First-principles data

formula  space group  system  measured  functional  result
zinc-blende InP  F-43m, no. 216  -  shear modulus 36.5 GPa (zincblende, isotropic polycrystal average), Young's modulus 89 GPa, C11 102.2 GPa (zinc blende, 300 K), C12 58 GPa (zincblende), C44 46 GPa  DFT-PBEsol  Hill-averaged shear modulus G_H 32.27 GPa; Young's modulus (Voigt–Reuss–Hill average) 83.40 GPa; C11 94.68 GPa; C12 53.01 GPa; C44 43.28 GPa
LiF  Fm-3m  -  shear modulus 48.98 GPa (rock salt, 298 K, adiabatic, Hill average from single-crystal constants, ultrasonic pulse), Young's modulus 116 GPa (cubic, polycrystal, 293 K, isotropic average from single-crystal data), C11 111 GPa (rock-salt, single crystal, 293 K), C12 45.6 GPa (single crystal), C44 62.8 GPa (single crystal, 300 K, adiabatic)  PET-OMAD-S (machine-learned potential)  Hill-averaged shear modulus G_H 56.24 GPa; Young's modulus (Voigt–Reuss–Hill average) 138.4 GPa; C11 143.3 GPa; C12 56.74 GPa; C44 67.01 GPa; ω_max(Γ) of the simulation cell 471.7 1/cm
CaSr2Bi2  P-3m1  -  -  PET-OMAD-S (machine-learned potential)  Hill-averaged shear modulus G_H 12.76 GPa; Young's modulus (Voigt–Reuss–Hill average) 33.39 GPa; C11 47.17 GPa; C12 25.59 GPa; C13 20.12 GPa; C33 38.56 GPa
Mo3Ni  Pm-3m  -  -  PET-OMAD-S (machine-learned potential)  Hill-averaged shear modulus G_H 61.08 GPa; Young's modulus (Voigt–Reuss–Hill average) 169.7 GPa; C11 276.4 GPa; C12 245.5 GPa; C44 138.2 GPa; ν_VRH 0.389
KNa3Br4  Pm-3m  -  -  PET-OMAD-S (machine-learned potential)  Hill-averaged shear modulus G_H 10.69 GPa; Young's modulus (Voigt–Reuss–Hill average) 27.15 GPa; ω_max(Γ) of the simulation cell 182.6 1/cm; mixing enthalpy with respect to Fm-3m NaBr and Fm-3m KBr 30.08 meV atom⁻¹; ν_VRH 0.270; longitudinal wave velocity of the polycrystalline aggregate 3.316 km/s
rhombohedral SnPbS2  R-3m, no. 166  -  -  DFT-PBEsol  Hill-averaged shear modulus G_H 33.62 GPa; Young's modulus (Voigt–Reuss–Hill average) 85.01 GPa; C11 102.5 GPa; C12 30.43 GPa; C13 47.02 GPa; C33 87.35 GPa
tetragonal AlGa2SbAs2  I-4m2, no. 119  -  -  PET-OMat-S (machine-learned potential)  Hill-averaged shear modulus G_H 33.92 GPa; Young's modulus (Voigt–Reuss–Hill average) 84.63 GPa; C11 107.0 GPa; C12 21.37 GPa; C13 40.40 GPa; C33 84.23 GPa
luzonite-type Al0.25Ga0.75As  -  -  -  DFT-PBEsol  Hill-averaged shear modulus G_H 41.87 GPa; Young's modulus (Voigt–Reuss–Hill average) 104.7 GPa; ω_max(Γ) of the simulation cell 355.0 1/cm; mixing enthalpy with respect to F-43m GaAs and F-43m AlAs 3.390 meV atom⁻¹; ν_VRH 0.251; empirically predicted hardness H_V 6.322 GPa
cubic CdF2  -  at 5 GPa  CdF2 (Fm-3m) at ambient pressure: shear modulus 33 GPa, C12 66.74 GPa; CdF2 (cubic, Fm-3m) at ambient pressure: C11 184 GPa; CdF2 (fluorite, Fm-3m) at ambient pressure: C44 22 GPa (single crystal, 295 K), Poisson's ratio 0.36 (295 K, Hill average of single-crystal constants, ultrasonic pulse)  PET-OMAD-S (machine-learned potential)  Hill-averaged shear modulus G_H 32.47 GPa; Young's modulus (Voigt–Reuss–Hill average) 90.17 GPa; C11 205.9 GPa; C12 99.55 GPa; C44 23.07 GPa; ν_VRH 0.389
tetragonal CaC2  I4/mmm, no. 139  -  -  MACE-MPA-0 (machine-learned potential)  Hill-averaged shear modulus G_H 21.59 GPa; Young's modulus (Voigt–Reuss–Hill average) 58.29 GPa; C11 106.8 GPa; C12 43.10 GPa; C13 19.72 GPa; C33 219.8 GPa
trigonal ordered Si0.5Ge0.5  P-3m1, no. 164  -  -  DFT-PBEsol  Hill-averaged shear modulus G_H 52.59 GPa; Young's modulus (Voigt–Reuss–Hill average) 129.7 GPa; C11 158.2 GPa; C12 50.63 GPa; C13 31.32 GPa; C33 186.3 GPa
Ga2AlAs3  P3m1  -  -  PET-OMAD-S (machine-learned potential)  Hill-averaged shear modulus G_H 36.95 GPa; Young's modulus (Voigt–Reuss–Hill average) 93.17 GPa; ν_VRH 0.261; empirically predicted hardness H_V 5.580 GPa; longitudinal wave velocity of the polycrystalline aggregate 4.902 km/s; aggregate shear-wave velocity V_S 2.789 km/s